AgBO2 [C2/c] by hybrid DFT (HSE06) -> a-axis lattice constant 6.193 Å, cell parameter along the b axis 8.546 Å, cell length c 4.043 Å, D_calc 4.979 g/cm3, average nearest-neighbour interatomic distance 1.650 Å, interaxial angle β in the conventional cell 110.1 deg
Nb4GaGe [P4/mcc] by DFT (r2SCAN) -> a-axis lattice constant 6.235 Å, cell length c 5.257 Å, D_calc 8.352 g/cm3, average nearest-neighbour interatomic distance 2.666 Å, minimum nearest-neighbour distance 2.629 Å
tetradymite-type Bi2Te2Se [R-3m], Zr dopant on a Bi site (Zr_Bi), site fraction 1/14 by r2SCAN+D3(BJ) -> a-axis lattice constant 4.318 Å, cell length c 30.65 Å, average bond length at the dopant site (6 nearest neighbors) 2.838 Å, per-atom volume change ΔV/V0 -0.389 %
2H-CuAlO2, Na dopant on a Cu site (Na_Cu), doped with 12.5% sodium by hybrid DFT (HSE06) -> a-axis lattice constant 2.863 Å, cell length c 11.38 Å, average bond length at the dopant site (2 nearest neighbors) 2.020 Å, per-atom volume change ΔV/V0 1.348 %
Li3RhH4 [Cmcm], Ni dopant on a Rh site (Ni_Rh), site fraction 1/8 by DFT (r2SCAN) -> a-axis lattice constant 3.775 Å, cell parameter along the b axis 8.846 Å, cell length c 8.736 Å, average bond length at the dopant site (4 nearest neighbors) 1.512 Å, per-atom volume change ΔV/V0 -0.427 %
Cd3STe2 [Imm2] by DFT (r2SCAN) -> a-axis lattice constant 4.479 Å, cell parameter along the b axis 13.46 Å, cell length c 6.293 Å
InGaAl4Sb6 [Cm] by hybrid DFT (HSE06) -> a-axis lattice constant 22.86 Å, cell parameter along the b axis 4.404 Å, cell length c 7.630 Å, D_calc 4.691 g/cm3, average nearest-neighbour interatomic distance 2.675 Å, interaxial angle β in the conventional cell 109.5 deg
Ba2Au6ZnGa [R-3m], Al substituting for Ga, 1 in 4 by DFT (r2SCAN) -> a-axis lattice constant 6.886 Å, cell length c 17.81 Å, average bond length at the dopant site (6 nearest neighbors) 2.511 Å, per-atom volume change ΔV/V0 -0.038 %
Mg6RhAg [I4/mmm] by DFT (r2SCAN) -> a-axis lattice constant 4.592 Å, cell length c 14.54 Å, D_calc 3.862 g/cm3, average nearest-neighbour interatomic distance 2.828 Å, minimum nearest-neighbour distance 2.751 Å
Mg2Cd3Te5 [Cm], Hg dopant on a Cd site (Hg_Cd) (site 1 of 2), site fraction 1/9 by hybrid DFT (HSE06) -> a-axis lattice constant 7.980 Å, cell parameter along the b axis 23.08 Å, cell length c 4.619 Å, average bond length at the dopant site (4 nearest neighbors) 2.847 Å, per-atom volume change ΔV/V0 0.003 %
BaGdO2 [C2/m] by DFT-PBEsol -> a-axis lattice constant 6.143 Å, cell parameter along the b axis 3.549 Å, cell length c 6.497 Å, D_calc 8.069 g/cm3, average nearest-neighbour interatomic distance 2.474 Å, O–neighbour distance averaged over the 3 closest atoms 2.370 Å
Al7P3As4 [P1], Sb dopant on an As site (Sb_As) (site 4 of 4), site fraction 1/8 by DFT (r2SCAN) -> a-axis lattice constant 3.978 Å, cell parameter along the b axis 6.885 Å, cell length c 11.92 Å, average bond length at the dopant site (4 nearest neighbors) 2.602 Å, per-atom volume change ΔV/V0 1.873 %
MnRh5Se8 [I-4m2], S substituting for Se (next to 4 Rh), 1 in 16 by DFT-PBEsol -> a-axis lattice constant 7.211 Å, cell length c 10.23 Å, average bond length at the dopant site (4 nearest neighbors) 2.339 Å, per-atom volume change ΔV/V0 -1.025 %
WO2 [P2_1/c] by DFT (r2SCAN) -> a-axis lattice constant 4.810 Å, cell parameter along the b axis 4.533 Å, cell length c 5.730 Å, D_calc 11.91 g/cm3, average nearest-neighbour interatomic distance 2.033 Å, W–neighbour distance averaged over the 7 closest atoms 2.078 Å; vs experiment: a = 4.86, c = 2.77 Å (distorted rutile, rutile-type subcell of distorted form, on the paper's own axes), density 10.8 g/cm³
calcite-type TiBO3 [R-3c] by DFT (r2SCAN) -> a-axis lattice constant 4.672 Å, cell length c 14.84 Å; vs experiment: a = 4.672, c = 14.949 Å (diffraction)
In4GaAs5 [I-4m2] by hybrid DFT (HSE06) -> a-axis lattice constant 4.258 Å, cell length c 30.16 Å, D_calc 5.489 g/cm3, average nearest-neighbour interatomic distance 2.597 Å, minimum nearest-neighbour distance 2.514 Å
Ag2CuAl4 [Imm2] by DFT (r2SCAN) -> a-axis lattice constant 2.815 Å, cell parameter along the b axis 3.863 Å, cell length c 19.96 Å, D_calc 5.924 g/cm3, average nearest-neighbour interatomic distance 2.718 Å, minimum nearest-neighbour distance 2.650 Å
KNa2BiBr6 [R3], Zn dopant on a Na site (Zn_Na) (site 2 of 2), site fraction 1/6 by hybrid DFT (HSE06) -> a-axis lattice constant 7.605 Å, cell length c 20.75 Å, average bond length at the dopant site (6 nearest neighbors) 3.039 Å, per-atom volume change ΔV/V0 -0.160 %
GaB4P5 [Imm2] by DFT (r2SCAN) -> a-axis lattice constant 3.315 Å, cell parameter along the b axis 16.74 Å, cell length c 4.736 Å
Zr2VCN2 [Imm2] by DFT-PBEsol -> a-axis lattice constant 3.144 Å, cell parameter along the b axis 4.486 Å, cell length c 9.402 Å, D_calc 6.847 g/cm3, average nearest-neighbour interatomic distance 2.169 Å, minimum nearest-neighbour distance 2.070 Å
VPd12 [Im-3], Pt substituting for Pd, 8.33% Pt by DFT (r2SCAN) -> a-axis lattice constant 7.341 Å, average bond length at the dopant site (11 nearest neighbors) 2.736 Å, per-atom volume change ΔV/V0 0.132 %
Ta5Mo3 [Pmm2], W dopant on a Mo site (W_Mo) (next to 2 Mo and 6 Ta), site fraction 1/12 by DFT (r2SCAN) -> a-axis lattice constant 3.216 Å, cell parameter along the b axis 6.455 Å, cell length c 6.560 Å, average bond length at the dopant site (8 nearest neighbors) 2.777 Å, per-atom volume change ΔV/V0 0.055 %
Co2Cu5Al [R-3m], Ni dopant on a Co site (Ni_Co), doped with 25% nickel by DFT-PBEsol -> a-axis lattice constant 2.541 Å, cell length c 49.31 Å, average bond length at the dopant site (12 nearest neighbors) 2.512 Å, per-atom volume change ΔV/V0 -0.097 %
SnSi2As4 [P-42m], Al dopant on a Sn site (Al_Sn), site fraction 1/4 by DFT (r2SCAN) -> a-axis lattice constant 5.338 Å, cell length c 5.752 Å, average bond length at the dopant site (4 nearest neighbors) 2.480 Å, per-atom volume change ΔV/V0 -1.862 %
Mg2Zn3Te5 [I-4m2] by hybrid DFT (HSE06) -> a-axis lattice constant 4.423 Å, cell length c 31.56 Å, D_calc 4.747 g/cm3, average nearest-neighbour interatomic distance 2.697 Å, minimum nearest-neighbour distance 2.676 Å
HgGeTe [P3m1], Ga dopant on a Hg site (Ga_Hg), doped with 25% gallium by r2SCAN+rVV10 -> a-axis lattice constant 4.102 Å, cell length c 5.259 Å, average bond length at the dopant site (6 nearest neighbors) 2.920 Å, per-atom volume change ΔV/V0 -5.337 %
Rh2PtIn [I4/mmm], Cd dopant on an In site (Cd_In), site fraction 1/8 by DFT (r2SCAN) -> a-axis lattice constant 4.026 Å, cell length c 7.629 Å, average bond length at the dopant site (12 nearest neighbors) 2.802 Å, per-atom volume change ΔV/V0 -0.134 %
HgZnSn2Sb4 [I-4], Fe substituting for Sn (site 2 of 2), 1 in 8 by DFT (r2SCAN) -> a-axis lattice constant 6.398 Å, cell length c 12.72 Å, average bond length at the dopant site (4 nearest neighbors) 2.615 Å, per-atom volume change ΔV/V0 -2.046 %
TiPt2S2Se4 [P-3m1], Cl dopant on a Se site (Cl_Se) (site 1 of 2), site fraction 1/16 by r2SCAN+D3(BJ) -> a-axis lattice constant 3.618 Å, cell length c 16.54 Å, average bond length at the dopant site (3 nearest neighbors) 2.538 Å, per-atom volume change ΔV/V0 -0.206 %
Sc4Ag2HgAl [C2/m] by DFT (r2SCAN) -> a-axis lattice constant 8.406 Å, cell parameter along the b axis 4.853 Å, cell length c 8.431 Å, D_calc 6.380 g/cm3, average nearest-neighbour interatomic distance 2.916 Å, Ag–neighbour distance averaged over the 14 closest atoms 3.174 Å
SrY2O4 [Cmcm], Na substituting for Sr, 10% Na by DFT (r2SCAN) -> a-axis lattice constant 3.363 Å, cell parameter along the b axis 11.16 Å, cell length c 11.06 Å, average bond length at the dopant site (6 nearest neighbors) 2.648 Å, per-atom volume change ΔV/V0 -0.171 %
Ga2Al5P4Sb3 [R3m], Sn dopant on an Al site (Sn_Al) (site 1 of 5), doped with 20% tin by DFT (r2SCAN) -> a-axis lattice constant 4.182 Å, cell length c 69.66 Å, average bond length at the dopant site (4 nearest neighbors) 2.528 Å, per-atom volume change ΔV/V0 4.606 %